Computed values

Formula; Space group; Case; Theory; Remark; Result; experiment
Co2Pd3; C2/m; -; DFT (r2SCAN); -; magnetic moment per atom 1.0 Bohr magnetons per atom; -
C15 YNi2; -; -; PET-OMat-S (machine-learned potential); -; cell volume per atom 15 Å^3/atom; volume = 15.04 Å³/atom (diffraction)
C4H5F2NO2; P21/c; at 3 GPa; r²SCAN+D3(BJ); doubtful; hole effective mass mh* harmonically averaged over directions 7.178 m_0; -
GaSb (gallium antimonide); Fm-3m; -; LDA (VWN); -; "N(E) within ~0.2 eV of EF 0.564 states/eV per atom; Fermi velocity averaged over the Fermi surface 11.48 10⁵ m/s"; -